Task: estimate the hybrid DFT (HSE06) result for Hg6Ga2Se9 (space group P-4n2).
Answer: formation energy -0.43 eV/atom

Q: What does DFT (r2SCAN) give for rhombohedral Zr3O (space group R32, no. 155)?
A: The mean surface energy of the equilibrium shape is 1.86 J/m², the flatness of the equilibrium shape is 1, the elongation of the equilibrium shape is 1.05, the sphericity of the equilibrium shape is 0.95 and the formation energy of a 5 nm particle is -1.256 eV per atom.

Task: estimate the DFT (r2SCAN) result for cubic MoAg2O4(100) (space group Fd-3m, no. 227) (differently terminated) (remark: may be polar).
Answer: surface energy 0.84 J/m2

Q: What does r2SCAN+rVV10, against HSE06's band edges give for an aluminum atom occupying a silicon lattice site in monoclinic SiSBr2 (space group C2/c, no. 15) (remark: relaxed again to a volume 11% smaller than its try's)?
A: The defect's acceptor level, above the valence-band top is 1.32 eV, the defect's deepest level, from the nearer band edge is 1.32 eV, the peak of the defect's emission is 2.12 eV and the defect's classical barrier to capture is 1.17 eV.

Q: What does r2SCAN+rVV10 give for trigonal In2Se3 (space group P31m, no. 157)?
A: The bulk modulus is 39 GPa.
Measurements on In2Se3 (beta' (monoclinic, layered), C2/m) find a bulk modulus of 41.7 GPa (powder, synchrotron XRD in diamond anvil cell).

Task: estimate the DFT (r2SCAN) result for tetragonal HgPdTi2 (space group P4/nmm, no. 129).
Answer: volume 17.3 Å³/atom

Task: estimate the DFT (r2SCAN) result for monoclinic In2SeS2 (space group Cm, no. 8).
Answer: formation energy -0.71 eV/atom

Q: What does DFT (r2SCAN) give for CaGeO3 perovskite (space group Pnma, no. 62)?
A: The binding energy of a hydrogen-like donor is 28.66 meV, the orbital radius of a hydrogen-like donor is 13.7 Å and the static permittivity that screens a point charge is 18.1.

Task: estimate the DFT (r2SCAN) result for the (100) surface of MgAl2O4 spinel (space group Fd-3m).
Answer: ionization energy 6.53 eV

Task: estimate the DFT (r2SCAN) result for cubic SnNi4Zr (space group F-43m, no. 216).
Answer: mean energy of a set of vacancies 1.16 eV

Task: estimate the DFT (r2SCAN) result for KYMgSeS2 (space group R3m).
Answer: net magnetic moment 0.00 μB/atom

Task: estimate the DD-RSH-CAM result for trigonal Al4Si3P8 (space group P3m1, no. 156).
Answer: theoretical band gap 0.91 eV

Q: What does DFT (r2SCAN) give for monoclinic V12CuLi9Na2O36 (space group C2, no. 5)?
A: The net magnetic moment is 0.00 μB/atom.

Q: What does rev-vdW-DF2 give for rhombohedral Be2Ba3Si2 (space group R-3m, no. 166)?
A: The barrier to sliding is 0.85 meV/Å² and the barrier to sliding, at the harder gap if there are two is 0.85 meV/Å².

Task: estimate the DFT (r2SCAN) result for tetragonal Gd5Sm2CaN8 (space group I4/mmm, no. 139).
Answer: bulk modulus 150 GPa

Task: estimate the r2SCAN+rVV10 result for trigonal Th5La2LiCsSb8 (space group P3m1, no. 156).
Answer: density 7.33 g/cm³, energy above competing phases 22 meV/atom, cohesive energy 4.94 eV/atom and states at Fermi level 0.40 per eV per atom